First-principles data

Formula	Symmetry	System	Theory	Remark	Result	observed
β-V<sub>2</sub>O<sub>5</sub>	-	-	rev-vdW-DF2	doubtful	mean electron effective mass 1.02 electron masses	-
Al2SeS	R3m	Ge substituting for Al (next to 1 Al and 3 Se), 1 in 14	MACE-MPA-0 (machine-learned potential)	doubtful: it includes the strain energy of another functional's geometry	substitution energy 1.12 eV	-
BaSnPCl	R3m, #160	two-dimensional (2D) nanosheet, 1-layer slab	HSE06	doubtful	ionization potential 5.14 eV	-
Ta<sub>2</sub>SnSe<sub>6</sub>	C2/m, #12	two-dimensional (2D) nanosheet, 1-layer slab	MACE-MPA-0 (machine-learned potential)	doubtful: it includes the strain energy of another functional's geometry	formation energy -0.63 eV per atom	-
Hf<sub>3</sub>CN<sub>2</sub>	Immm, #71	(001) face, t<sub>film</sub> = 9.6 Å	PBEsol	-	density of states within about 0.2 eV of the Fermi level 0.439 states/eV per atom	-
HfZr<sub>3</sub>Nb<sub>2</sub>N<sub>6</sub>	P-6m2, #187	-	r2SCAN+D3(BJ)-ATM	-	formation energy -1.72 eV per atom	-
delta′-NbN	P6<sub>3</sub>/mmc, #194	-	CHGNet 0.3.0 (machine-learned potential)	-	volume 10.9 Å³ per atom	volume = 10.55 Å³/atom (diffraction)
Si	-	(001) face, H-terminated 5.5 Å slab	HSEsol	-	calculated band gap 2.71 eV	bulk Si (diamond cubic, Fd-3m): band gap = 1.12 eV (300 K, absorptance spectroscopy with Tauc analysis)
Hf2TiC3	Cmmm	(010) surface, 6.8 Å film	PBEsol	-	density of states within about 0.2 eV of the Fermi level 0.236 states/eV per atom	-
Pb<sub>5</sub>SnSe<sub>6</sub>	C2/m, #12	(010) face, t<sub>film</sub> = 6.4 Å	PBE+rVV10L	doubtful: the k-mesh, or the interpolation on it, may be too coarse	work function 3.98 eV	-
fluorite-type Al2Cu	Fm-3m	(110) surface, 8.1 Å film	PBEsol	-	surface energy 1.46 J/m²	-
Ag3Sn	R-3m	-	PBEsol	-	density of states within about 0.4 eV of the Fermi level 0.309 states/eV per atom; highest zone-centre vibration of the computed cell 151.5 cm⁻¹	-
cubic perovskite SrTaO<sub>3</sub>	-	-	revPBE	-	volume 13.6 Å³ per atom	-
gamma-GaSe	-	two-dimensional (2D) nanosheet, 1-layer slab	HSE06@PBE	-	electron affinity 3.45 eV	GaSe (phase not stated): electron affinity = 3.35 eV
fcc Ir	Fm-3m	(110) surface, 8.1 Å film	r2SCAN+rVV10	-	work function 5.02 eV	work function = 5.42 eV (single crystal, (110) face, recommended value from a review of measurements)
NiCu<sub>2</sub>	Fm-3m, #225	-	r2SCAN	doubtful: it includes the strain energy of another functional's geometry	formation energy 0.49 eV per atom	-
CoCu<sub>5</sub>	R-3m, #166	neutral Cu-on-Co antisite defect (Cu<sub>Co</sub>), supercell of 24 atoms, under copper-rich conditions	PET-OMat-S (machine-learned potential)	-	formation energy 2.31 eV	-
Cd<sub>3</sub>ZnTeSe<sub>3</sub>	R3m, #160	-	MS2	doubtful: it includes the strain energy of another functional's geometry	energy of mixing from Cd3ZnSe4 and Cd3ZnTe4 in the P-43m structure 11.69 meV/atom	-
KBiS2	R-3m	(11-20) surface, 12.3 Å film	PBEsol	-	calculated band gap 1.75 eV	bulk KBiS2 (R-3m): band gap = 1.55 eV (powder, diffuse reflectance)
Y<sub>2</sub>TaNbO<sub>8</sub>	C2, #5	neutral vacancy on the Y sublattice (V<sub>Y</sub>) (site 1 of 2), 24 atoms/cell	r2SCAN	-	net spin moment of the cell 3.001 μB; largest spin moment on one atom 0.585 μB	-
InGaSe<sub>2</sub>	Cm, #8	two-dimensional (2D) nanosheet, 1-layer slab	PET-OMAD-S+D3(BJ) (machine-learned potential)	-	cleavage energy 0.47 J/m²	-
ZrMoS4	P-6m2	P substituting for S (next to 3 Zr), under -1.6% of biaxial strain in the (0001) plane, 1 in 16	PBE+D3(BJ)	-	lattice constant a 3.284 Å; lattice constant c 12.07 Å; mean distance from the doped site to its 3 nearest neighbours 2.593 Å; change in volume per atom -0.149 %	-
GaSc<sub>2</sub>N<sub>3</sub>	P-3m1, #164	(10-10) face, t<sub>film</sub> = 10.9 Å	HSEsol	-	calculated band gap 1.95 eV	-
NbMoS2Se2	P-6m2	Cl substituting for S, 1 in 8	PET-OMat-S (machine-learned potential)	doubtful: it includes the strain energy of another functional's geometry	substitution energy -0.90 eV	-
GaAlN<sub>2</sub>	R3m, #160	Pb replacing Ga (Pb<sub>Ga</sub>), 1 in every 7 substituted	PBEsol+D3(BJ)	doubtful: it includes the strain energy of another functional's geometry	substitution energy 4.29 eV	-
Ta<sub>2</sub>AsP	Imm2, #44	(010) face, t<sub>film</sub> = 3.4 Å	PBE	-	surface energy 1.75 J/m²	-
CoCuAl<sub>2</sub>	Pmn2<sub>1</sub>, #31	(100) face, t<sub>film</sub> = 6.2 Å	PBE	-	work function 4.66 eV	-
TiCoNi<sub>2</sub>Al<sub>2</sub>	Amm2, #38	-	SevenNet-l3i5 (machine-learned potential)	doubtful: it relaxed to a cell whose proportions differ from the given one's by over 8%; without LO-TO splitting	highest zone-center phonon frequency 336 cm⁻¹	-
Cu4IBr3	P-43m	neutral Br vacancy, 32-atom cell, from the pure elements	LDA	doubtful: it includes the strain energy of another functional's geometry	formation energy 3.11 eV	-
cubic Laves phase TiCo<sub>2</sub>	-	Zr replacing Ti (Zr<sub>Ti</sub>), 25% Zr substitution	r2SCAN	-	lattice constant a 6.648 Å; mean distance from the doped site to its 16 nearest neighbours 2.817 Å; change in volume per atom 3.203 %	-
AuAg<sub>9</sub>InSn	P4mm, #99	neutral vacancy on the Ag sublattice (V<sub>Ag</sub>) (next to 8 Ag and 4 Au), relative to the pure elements, supercell of 24 atoms	r2SCAN	-	formation energy 0.77 eV	-
NaBiTe2	R-3m	(11-20) surface, 9.0 Å film	r2SCAN	-	ionization potential 5.09 eV	-